Calculated properties

| crystal | space group | case | experimental value | functional | remark | calculated min. direct gap [eV] |
|---|---|---|---|---|---|---|
| rock-salt PbTe | Fm-3m | - | smallest direct gap = 0.32 eV (rocksalt, 300 K, direct) | HSE06, corrected for spin-orbit coupling | - | 0.22 |
| defect chalcopyrite mercury gallium selenide | - | lattice parameters and atomic positions from r2SCAN+rVV10 | smallest direct gap = 1.95 eV (thiogallate, 300 K, optical) | QSGW with the vertex | - | 2.26 |
| indium(III) telluride | Imm2, #44 | lattice parameters and atomic positions from r2SCAN+rVV10 | In2Te3 (F-43m): smallest direct gap = 1.14 eV (298 K) | HLE17 | - | 0.55 |
| gold(I) iodide | P42/ncm, #138 | - | - | HSEsol | - | 2.86 |
| rock salt calcium selenide | Fm-3m, #225 | lattice parameters and atomic positions from r2SCAN+rVV10 | smallest direct gap = 4.9 eV (NaCl type, single crystal, 2 K, direct gap at X point) | DD-RSH-CAM with spin-orbit coupling | - | 4.56 |
| c-boron phosphide | - | using the r²SCAN-relaxed structure | BP (F-43m): smallest direct gap = 4.25 eV (film, photo- and electroreflectance) | G0W0@r2SCAN | - | 4.54 |
| orthorhombic barium bromide | - | lattice parameters and atomic positions from r2SCAN+rVV10 | - | HSE06 hybrid DFT | - | 5.34 |
| sodium trihydrogen selenite | P21/c, #14 | - | optical gap = 4.9 eV (single crystal, 298 K, approximate value, optical absorption edge) | HSE06 hybrid DFT | - | 6.10 |
| hydrogen trititanate | C2/m, #12 | lattice parameters and atomic positions from r2SCAN+rVV10 | Ti3O5(OH)2 (layered trititanate, C2/m): band gap = 3.65 eV (nanostructure, UV-vis diffuse reflectance) | HISS | - | 5.62 |
| orthorhombic arsenic(V) oxide | - | - | - | vdW-DF2 | - | 1.07 |
| tetragonal scheelite BVO | - | - | - | revTPSS | - | 2.24 |
| orthorhombic germanium disulfide | - | - | - | r2SCAN meta-GGA | - | 2.88 |
| Pd3P2S8 | P-3m1 | on the r2SCAN+rVV10 structure | - | evGW0 | - | 2.93 |
| K2PdSe10 | Pbam, #55 | lattice parameters and atomic positions from r2SCAN+rVV10 | - | CAM-B3LYP | - | 4.27 |
| 1T-PtS2 | P-3m1 | on the r2SCAN+rVV10 structure | - | r2SCANh | - | 1.56 |
| Mg48Si34O85(OH)62 | Pm, #6 | - | - | HSE06 hybrid DFT | - | 6.29 |
| palladium iodate | Pbca, #61 | lattice parameters and atomic positions from r2SCAN+rVV10 | - | QSGW | - | 4.20 |
| diamond cubic silicon | Fd-3m, #227 | - | smallest direct gap = 3.4 eV (298 K, at Γ) | PBE+D3 | - | 2.56 |
| α-zirconium tungstate | - | using the r²SCAN-relaxed structure | band gap = 4.0 eV | DD-r2SCANH with spin-orbit coupling | - | 6.73 |
| monoclinic thallium gallium diselenide | - | lattice parameters and atomic positions from r2SCAN+rVV10 | - | an optimally tuned hybrid with spin-orbit coupling | - | 2.00 |
| neodymium orthoferrite | Pnma, #62 | - | optical gap = 2.06 eV (orthorhombic) | PBE0 | 4f levels left out | 4.38 |
| Tl2TeBr6 | P4/mnc, #128 | - | optical gap = 2.06 eV (optical) | MS2 | - | 2.45 |
| 1T-ZrS2 | P-3m1 | on the r2SCAN+rVV10 structure | - | G0W0@PBE | - | 2.54 |
| AgTaO3 | R3c | on the r2SCAN structure | - | HISS | - | 4.29 |